- ZnO (space group R3m), neutral Zn vacancy (site 1 of 4), 32-atom cell: DSH (remark: doubtful) computed widest DOS gap near the Fermi level E_F 1.655 eV; vs observed: undoped ZnO (P63mc): band gap 3.37 eV (powder, 10 K, photoluminescence)
- silver aluminum selenide (space group P-4m2, #115): DD-RSH-CAM computed widest DOS gap near the Fermi level E_F 2.255 eV, computed energy of the lowest unoccupied state relative to the highest occupied state 2.255 eV; vs observed: AgAlSe2 (chalcopyrite, I-42d): band gap 2.55 eV
- iron vanadate (space group I-4m2, #119), Cl substituting for O, 1 in 16: PBE0-1/3 (remark: doubtful) computed widest DOS gap near the Fermi level E_F 2.441 eV, computed energy of the lowest unoccupied state relative to the highest occupied state 2.441 eV; vs observed: undoped FeVO4 (P-1): optical gap 2.1 eV
- CaIrO3-type magnesium metagermanate, Fe substituting for Ge, 25% Fe: MS1 (remark: doubtful) computed widest DOS gap near the Fermi level E_F 1.651 eV; vs observed: undoped MgGeO3 (Pbca): optical gap 5.68 eV (polycrystal, 295 K, diffuse reflectance)
- Hf₃PtSe₈ (space group P-3m1, #164), neutral Pt monovacancy, 48-atom cell: M05-2X (remark: doubtful) computed widest DOS gap near the Fermi level E_F 1.857 eV, computed energy of the lowest unoccupied state relative to the highest occupied state 1.857 eV
- CdHgZn₂S₄ (space group I-4, #82): HSE06 computed widest DOS gap near the Fermi level E_F 2.087 eV, computed energy of the lowest unoccupied state relative to the highest occupied state 2.087 eV
- HfZrO4 (space group I41md), neutral O vacancy (site 5 of 5), 48-atom cell: mTASK computed widest DOS gap near the Fermi level E_F 3.156 eV, computed energy of the lowest unoccupied state relative to the highest occupied state 2.193 eV
- FrCu₃S₂ (space group P-3m1, #164): HSE06 computed widest DOS gap near the Fermi level E_F 2.895 eV, computed energy of the lowest unoccupied state relative to the highest occupied state 2.895 eV
- Pb₅CdS₃Se₃ (space group Pmm2, #25), neutral Pb monovacancy (site 4 of 5), 24-atom cell: DD-r2SCANH computed widest DOS gap near the Fermi level E_F 0.955 eV, computed energy of the lowest unoccupied state relative to the highest occupied state 0.000 eV
- Hg₃AsS₄Br (space group P6₃mc, #186), In substituting for Hg, 1 in 12: HSE06 computed widest DOS gap near the Fermi level E_F 1.895 eV, computed energy of the lowest unoccupied state relative to the highest occupied state 0.000 eV; vs observed: Hg3AsS4Br (P63mc): optical gap 2.43 eV (taken as an indirect gap, at room temperature, from a Tauc plot of absorption, on a single crystal)
- BaAs2P (space group C2/m), Si substituting for P, 1 in 8: rev-vdW-DF2 computed widest DOS gap near the Fermi level E_F 0.452 eV, computed energy of the lowest unoccupied state relative to the highest occupied state 0.000 eV
- post-titanite CaGe₂O₅, Na substituting for Ca, 1 in 4: r²SCAN computed widest DOS gap near the Fermi level E_F 3.344 eV, computed energy of the lowest unoccupied state relative to the highest occupied state 0.000 eV
- SrAl2O4 (space group P63), N substituting for O (site 2 of 4), 1 in 24: HSE06 (remark: doubtful) computed widest DOS gap near the Fermi level E_F 3.097 eV; vs observed: undoped SrAl2O4 (P21): optical gap 6.5 eV (onset of fundamental absorption in VUV spectra)
- TiO2(B) (space group C2/m), Se substituting for O (site 2 of 4), 1 in 24: r²SCAN computed widest DOS gap near the Fermi level E_F 1.328 eV, computed energy of the lowest unoccupied state relative to the highest occupied state 1.328 eV; vs observed: TiO2 (TiO2 (B), C2/m): band gap 3.0 eV (n-type)
- Zn₂VO₄ (space group Imma, #74): HISS computed widest DOS gap near the Fermi level E_F 3.944 eV, computed energy of the lowest unoccupied state relative to the highest occupied state 3.944 eV, largest local magnetic moment (spin contribution) 0.855 Bohr magnetons
- Li₂In₂STe₃ (space group C2, #5): GW (G0W0 from r2SCAN) computed widest DOS gap near the Fermi level E_F 2.456 eV, computed energy of the lowest unoccupied state relative to the highest occupied state 2.456 eV